DFT results

Calculations on Co2 Nb1 (space group P6<sub>3</sub>/mmc) ((0001) biaxial strain, ε<sub>∥</sub> = +1.6%, ε<sub>⊥</sub> = 0) with rVV10 yield a DOS near E<sub>F</sub> (about ±0.4 eV) of 1.513 states/eV per atom, a spin polarisation in the vicinity of the Fermi level of -6.82 % and a largest local magnetic moment (spin contribution) of 0.717 Bohr magnetons. With TPSS, we obtain for In1 Pd2 Sn1 (space group Pmmm) a DOS near E<sub>F</sub> (about ±0.4 eV) of 0.411 states/eV per atom. Calculations on Ag3 Ge1 (space group Pmmn) with DFT (r2SCAN) yield a DOS near E<sub>F</sub> (about ±0.4 eV) of 0.261 states/eV per atom. Calculations on Au1 Mg3 Rh4 (space group I4/mmm) with DFT (r2SCAN) yield a DOS near E<sub>F</sub> (about ±0.4 eV) of 0.707 states/eV per atom and an energy relative to the P4/mmm ordering of -28.77 meV per atom. With DFT (r2SCAN), we obtain for Mo3 Ni2 O8 (space group P6<sub>3</sub>mc) ((0001) in-plane biaxial strain of +2%) (remark: doubtful: this method may have relaxed the cell to another structure than the given one) a DOS near E<sub>F</sub> (about ±0.4 eV) of 0.293 states/eV per atom, a spin polarisation in the vicinity of the Fermi level of -56.80 %, a largest local magnetic moment (spin contribution) of 1.649 Bohr magnetons, an energy relative to the unstrained structure of 10.06 meV per atom and a mean in-plane stress (negative in compression) of 7.256 GPa. Measurements on unstrained Mo3 Ni2 O8 (hexagonal, polar honeycomb M2Mo3O8 type, P63mc) find an ordered moment of 1.1 μB (single crystal, for Ni, 2 K, single-crystal neutron diffraction). Calculations on Cr2 O5 Sr1 (space group P2<sub>1</sub>/m) (with the lattice vectors of SrV<sub>2</sub>O<sub>5</sub>) with DFT (LDA) yield a DOS near E<sub>F</sub> (about ±0.4 eV) of 0.463 states/eV per atom, a spin polarisation in the vicinity of the Fermi level of 11.16 % and a largest local magnetic moment (spin contribution) of 1.873 Bohr magnetons. With hybrid DFT (HSE06), we obtain for Ge1 La4 P1 Te2 (space group Cmmm) a DOS near E<sub>F</sub> (about ±0.4 eV) of 0.262 states/eV per atom. Calculations on Ca1 Hf1 N2 (space group Imma) (C2/m ordering) with DFT (LDA) yield a DOS near E<sub>F</sub> (about ±0.4 eV) of 0.120 states/eV per atom. With DFT (r2SCAN), we obtain for O8 Sb1 Ti3 Zn2 (space group R-3m) ((10-10) biaxial strain, ε<sub>∥</sub> = +2%, ε<sub>⊥</sub> = 0) a DOS near E<sub>F</sub> (about ±0.4 eV) of 0.384 states/eV per atom, an energy relative to the unstrained structure of 9.795 meV per atom and a mean in-plane stress (negative in compression) of 5.957 GPa. With DFT (LDA), we obtain for Ba3 Cr1 O9 Ta2 (space group P-3m1) a DOS near E<sub>F</sub> (about ±0.4 eV) of 0.148 states/eV per atom, a spin polarisation in the vicinity of the Fermi level of -70.55 % and a largest local magnetic moment (spin contribution) of 1.901 Bohr magnetons. Calculations on Al1 Ga1 Hf2 In2 Ti2 (space group Pmm2) with HSE12 yield a DOS near E<sub>F</sub> (about ±0.4 eV) of 0.436 states/eV per atom. Calculations on Ag2 In1 S2 Se1 (space group Cc) ((001) in-plane biaxial strain of +3%) with SOGGA (remark: doubtful: the average over energy may be far from the value at the Fermi level itself, and can even change the other way) yield a DOS near E<sub>F</sub> (about ±0.4 eV) of 0.490 states/eV per atom. With hybrid DFT (HSE06), we obtain for C1 Sn5 (space group Fmmm) a DOS near E<sub>F</sub> (about ±0.4 eV) of 0.231 states/eV per atom. With r2SCAN+rVV10, we obtain for Se8 V1 W3 (space group Pmm2) ((010) in-plane biaxial strain of -1.5%) a DOS near E<sub>F</sub> (about ±0.4 eV) of 0.286 states/eV per atom. Calculations on Ta3W13 (space group Amm2) (+1% uniaxial strain along [010]) with DFT (PBEsol) yield a DOS near E<sub>F</sub> (about ±0.4 eV) of 0.408 states/eV per atom, an energy relative to the unstrained structure of 1.623 meV per atom and an applied uniaxial stress (σ > 0 for tension) of 3.362 GPa. With DFT (r2SCAN), we obtain for Ta2MoWSi2C6 (space group Cm) (-1.2% biaxial strain in the (001) plane) a DOS near E<sub>F</sub> (about ±0.4 eV) of 0.384 states/eV per atom, an energy relative to the unstrained structure of 4.387 meV per atom and a mean in-plane stress (negative in compression) of -4.724 GPa. With DFT (r2SCAN), we obtain for Al2 Ga1 Pt6 Zn3 (space group Cmmm) a DOS near E<sub>F</sub> (about ±0.4 eV) of 0.245 states/eV per atom. Calculations on C8 Co1 Ru3 Sc4 (space group I-42m) (external pressure of 6 GPa) with DFT (r2SCAN) yield a DOS near E<sub>F</sub> (about ±0.4 eV) of 0.407 states/eV per atom. With rev-vdW-DF2, we obtain for Se6 Sn5 (space group R-3m) ((0001) biaxial strain, ε<sub>∥</sub> = +2%, ε<sub>⊥</sub> = 0) a DOS near E<sub>F</sub> (about ±0.4 eV) of 0.493 states/eV per atom, an energy relative to the unstrained structure of 6.070 meV per atom and a mean in-plane stress (negative in compression) of 1.756 GPa. With r2SCAN+rVV10, we obtain for TaW3Se8 (space group P-6m2) a DOS near E<sub>F</sub> (about ±0.4 eV) of 0.202 states/eV per atom. With DFT (LDA), we obtain for Ir1 Mn1 Rh1 Ta1 (space group I-4m2) a DOS near E<sub>F</sub> (about ±0.4 eV) of 0.877 states/eV per atom and a largest local magnetic moment (spin contribution) of 2.199 Bohr magnetons. Calculations on Sn3 Ta2 Te10 (space group P-3m1) ((0001) in-plane biaxial strain of +3%) with BEEF-vdW yield a DOS near E<sub>F</sub> (about ±0.4 eV) of 0.590 states/eV per atom. With DFT (PBEsol), we obtain for Ca3 Fe1 O8 Ru1 (space group R3m) a DOS near E<sub>F</sub> (about ±0.4 eV) of 0.566 states/eV per atom, a spin polarisation in the vicinity of the Fermi level of 32.95 % and a largest local magnetic moment (spin contribution) of 2.613 Bohr magnetons. With DFT (r2SCAN), we obtain for Pd1 V6 W1 (space group Cmmm) a DOS near E<sub>F</sub> (about ±0.4 eV) of 0.856 states/eV per atom and an energy relative to the I4/mmm ordering of -29.18 meV per atom.